trigonal Mg4SnSiO8 (P3m1, No. 156) by PBEsol → ρ 3.912 g/cm³, mean distance to the closest neighbouring atom 1.863 angstrom, a-axis lattice constant 6.024 angstrom, lattice parameter c 5.025 angstrom, mean bond length between the Sn site and its 4 nearest neighbours 1.960 angstrom
tetragonal YTaO4 (P-4m2, No. 115) by PBEsol → ρ 8.225 g/cm³, mean distance to the closest neighbouring atom 2.094 angstrom, a-axis lattice constant 3.553 angstrom, mean bond length between the Y site and its 4 nearest neighbours 2.170 angstrom; vs observed: YTaO4 (phase not stated): density 7.5 g/cm³ (Nb-activated phosphor)
orthorhombic ZnGa2As2 (Cmmm, No. 65) by r2SCAN → ρ 6.203 g/cm³, mean distance to the closest neighbouring atom 2.642 angstrom, a-axis lattice constant 3.777 angstrom, unit-cell edge length b 18.70 angstrom, lattice parameter c 2.688 angstrom, mean bond length between the Zn site and its 6 nearest neighbours 2.660 angstrom
B2 ScMg by PBEsol → ρ 2.541 g/cm³, mean distance to the closest neighbouring atom 3.086 angstrom, a-axis lattice constant 3.564 angstrom, mean bond length between the Mg site and its 8 nearest neighbours 3.086 angstrom; vs observed: a = 3.597 Å (experiment quoted from Pearson's Handbook)
cubic NbC (F-43m, No. 216) by PBEsol → ρ 6.306 g/cm³, mean distance to the closest neighbouring atom 2.078 angstrom, a-axis lattice constant 4.799 angstrom, mean bond length between the Nb site and its 4 nearest neighbours 2.078 angstrom; vs observed: NbC (Fm-3m): density 7.6 g/cm³ (given as specific gravity)
orthorhombic Ga4TeSeS2 (Amm2, No. 38) by r2SCAN → ρ 4.781 g/cm³, mean distance to the closest neighbouring atom 2.490 angstrom, a-axis lattice constant 6.245 angstrom, unit-cell edge length b 11.23 angstrom, lattice parameter c 10.88 angstrom
cubic ZnTe (F-43m, No. 216), -1.5% uniaxial strain along [110] by PBE → ρ 5.468 g/cm³, mean distance to the closest neighbouring atom 2.666 angstrom, min. Zn–1NN distance 2.666 angstrom, maximum first-shell bond length around zinc 2.675 angstrom, mean transverse strain ε_trans 0.413 %; vs observed: unstrained ZnTe (zincblende, F-43m): density 5.65 g/cm³ (300 K)
tetragonal TiO2 (P4_2/nmc, No. 137) by PBEsol → ρ 4.572 g/cm³, mean distance to the closest neighbouring atom 1.891 angstrom, a-axis lattice constant 3.366 angstrom, lattice parameter c 5.120 angstrom, mean bond length between the Ti site and its 4 nearest neighbours 1.891 angstrom; vs observed: TiO2 (phase not stated): density 4170 kg/m³ (rhombic form)